crystal; space group; system; experimental value; theory; remark; result
MoRu2Ni; P4/mmm; -; -; HSE; -; electronic DOS in a window of about ±0.4 eV centered on the Fermi energy 0.488 states/eV per atom
(11-20) SrPdP surface; P6₃/mmc, No. 194; film 10.2 angstroms in thickness; -; TM; -; electronic DOS in a window of about ±0.2 eV centered on the Fermi energy 0.714 states/eV per atom
(110) Hf₂Co₄Ga₃ surface; C2/m, No. 12; film 11.1 angstroms in thickness; -; WC; -; net magnetization 0.17 Bohr magnetons per atom
Pt₃Pd₂Zn₄; P-3m1, No. 164; -; -; GGA-PBEsol; -; electronic DOS in a window of about ±0.2 eV centered on the Fermi energy 0.276 states/eV per atom
Ba₂LaRuO₆; R-3, No. 148; -; Ba2LaRuO6 (P-1): ordered moment 1.96 μB (powder, for Ru, neutron diffraction); mTASK; not the ground state; highest spin magnetic moment among all atomic sites 2.253 μB
V₁₃Pd₃; Amm2, No. 38; Va_V (q = 0) (site 3 of 7), Pd-rich limit, 32-atom supercell; -; GAM; doubtful: it includes the strain energy of another functional's geometry; formation energy 3.65 eV
Pb₂CdI₆; P-31m, No. 162; ultrathin sheet, 2L; -; LDA; -; EA 4.13 eV
Ga₃Al₄As₇; Imm2, No. 44; Va_Al (q = 0) (site 2 of 2), 28-atom simulation cell, with respect to the elemental phases; -; PET-OMat-S (machine-learned potential); -; formation energy 3.61 eV
Sn4PtS9Se; P3m1; neutral Sn vacancy (site 3 of 4), 45-atom cell, from the pure elements; -; optPBE-vdW; doubtful: it includes the strain energy of another functional's geometry; formation energy 2.95 eV
Y₅Bi₄Se; I4/m, No. 87; -; -; GGA-PBEsol; -; electronic DOS in a window of about ±0.2 eV centered on the Fermi energy 0.247 states/eV per atom
CoPdAs₆; C2/m, No. 12; -; -; OFR2; doubtful; electronic DOS in a window of about ±0.4 eV centered on the Fermi energy 0.401 states/eV per atom
FePb2C6N6; P-3; sheet, 2 layers; -; rVV10; -; cleavage energy 0.90 J m⁻²
NiAs-type IrSn; P63/mmc; Ca substituting for Sn, 6.25% Ca; -; TASK; -; electronic DOS in a window of about ±0.4 eV centered on the Fermi energy 0.382 states/eV per atom
GeSeTe; P21/m; -; -; r²SCAN; doubtful: it includes the strain energy of another functional's geometry; enthalpy of formation -0.09 eV atom⁻¹
(10-10) MgCdZnSe₃ surface; P6₃mc, No. 186; film 7.2 angstroms in thickness; -; r²SCAN; -; EA 3.76 eV
AlPSiS; -; neutral S-on-P antisite in a sheet, 48-atom cell; -; WC; doubtful: the cell's symmetry or starting geometry may have kept it from a lower structure; "net spin magnetization integrated over the cell 0.500 μB; highest spin magnetic moment among all atomic sites 0.042 μB"
W₄SnS₁₀; Cm, No. 8; -; -; r2SCAN+D3(BJ); -; average volume per atom 19.0 Å³/atom
Ga₂AlN₃; P-4m2, No. 115; Hᵢ (q = 0), 48-site supercell; -; r²SCAN; -; displacement d_max of the most displaced host atom 0.206 angstrom
VCrIr₆; P-6m2, No. 187; Co_Ir (site 2 of 2), 1 out of 18; -; r²SCAN; -; ΔE_sub 0.68 eV
(11-20) AlB2-type gadolinium diboride surface; -; film 8.2 angstroms in thickness; -; HSE; doubtful: it includes the strain energy of another functional's geometry; surface energy γ 1.93 J m⁻²
BaIr2; P4332; -; -; r²SCAN; -; cell length a 6.745 angstrom
(100) TiRh₅Zn₂ surface; I4/mmm, No. 139; film 5.9 angstroms in thickness; -; HSE12; -; WF 4.78 eV
(010) chromium diarsenide surface; Cmc2₁, No. 36; film 5.7 angstroms in thickness; -; r2SCAN+SOC; -; net magnetization 1.00 Bohr magnetons per atom
ZrIr₂Ni; P4/mmm, No. 123; Fe_Ni, 1 out of 8; -; r²SCAN; doubtful; "electronic DOS in a window of about ±0.4 eV centered on the Fermi energy 0.669 states/eV per atom; degree of spin polarisation around EF 0.81 %; net spin magnetization integrated over the cell 0.463 μB; highest spin magnetic moment among all atomic sites 2.815 μB"
(100) MgPdGa surface; I4mm, No. 107; film 8.1 angstroms in thickness; -; rev-vdW-DF2; doubtful: it includes the strain energy of another functional's geometry; surface energy γ 1.37 J m⁻²
BaTi₂AlO₆; Cm, No. 8; Fᵢ (q = 0), 30-atom simulation cell, with respect to the elemental phases; -; r²SCAN; -; formation energy -1.59 eV
CaBiS2Cl; C2/m; (100) surface, 13.2 Å film; -; BEEF-vdW; doubtful: it includes the strain energy of another functional's geometry; surface energy γ 0.40 J m⁻²
(10-11) Co₂AgSn₄ surface; R-3m, No. 166; film 7.1 angstroms in thickness; -; r²SCAN; -; surface energy γ 0.92 J m⁻²
Sc2In3Ga3N8; Cm; neutral Sc vacancy (site 2 of 2), 32-atom cell, from the pure elements; -; optB88-vdW; doubtful: it includes the strain energy of another functional's geometry; formation energy 9.43 eV
NiZrGeAs; P4/nmm, No. 129; Al_Ni, 1 out of 8; -; r²SCAN; -; ΔE_sub -0.12 eV
rhombohedral dibismuth triselenide; R-3m, No. 166; -; band gap 0.28 eV (tetradymite type); OFR2; -; "calculated largest Eg near the Fermi energy 0.477 eV; calculated energy of the lowest unoccupied state relative to the highest occupied state 0.477 eV"
Rb₂ZnGe; Cmcm, No. 63; Zn_Ge (q = 0), 32-atom simulation cell, with respect to the elemental phases; -; r2SCAN+D3(BJ); -; formation energy 1.79 eV